First-principles data

| formula | symmetry | case | observed | theory | remark | result |
|---|---|---|---|---|---|---|
| SrEuIr4Ge4 | Cmmm | - | - | PBEsol | - | magnetic moment 0.69 μB/atom |
| LuScCu₂O₄ | P-3m1, No. 164 | - | - | MACE-MPA-0+D3(BJ) (machine-learned potential) | - | bulk modulus 137 GPa |
| tetragonal scheelite BVO | I4₁/a, No. 88 | (110) in-plane biaxial strain of -1.5% | unstrained BiVO4 (Pbcn): volume = 13.51 Å³/atom (diffraction) | r²SCAN+rVV10 | - | volume 12.4 Å³/atom |
| Ga₂AlP₂As | P3m1, No. 156 | - | - | GFN1-xTB (tight binding) | - | volume 22.3 Å³/atom |
| N2IBrCl2 | P-1 | - | - | r²SCAN+D3(BJ) | - | formation energy -0.22 eV/atom |
| NbAu | P2₁/m, No. 11 | - | - | PBEsol+DMFT | - | largest lasting moment of a d shell in the paramagnet 0.117 μB; largest instantaneous moment of a d shell 1.748 μB; mass enhancement of the quasiparticles 1.094 |
| CuGa3P2Se2 | P-4m2 | - | - | LAK | - | hole mass (harmonic mean over directions) 0.426 m_e |
| Ti2GaGe3 | Amm2 | +0.8% biaxial strain in the (001) plane | - | PET-OMAD-S (machine-learned potential) | - | lowest optical phonon at the zone centre (negative if imaginary) 95.64 cm⁻¹ |
| BiSb₃P₄S₄ | P1, No. 1 | - | - | optB88-vdW | doubtful: the reference from which the result counts may be unsound | energy of mixing from SbPS and BiPS in the P1 structure 0.834 meV/atom |
| TaSi₂C₃ | P3m1, No. 156 | uniaxially strained by -1% along [0001] | - | PBEsol | without LO-TO splitting | highest zone-center phonon 799 cm-1 |
| ZrTiSi2 | Amm2 | - | - | PET-MAD-S 1.6 (machine-learned potential) | - | highest zone-centre vibration of the computed cell 449.1 cm⁻¹; energy of mixing from ZrSi and TiSi in the Cmcm structure 38.73 meV/atom |
| LaSc₃N₄ | P-43m, No. 215 | - | - | PBEsol | - | lowest optical phonon at the zone centre (negative if imaginary) 151.9 cm⁻¹; mean lattice thermal conductivity at 300 K 22.34 W/(m K); mean lattice thermal conductivity at 300 K with a single isotope of each element 22.35 W/(m K) |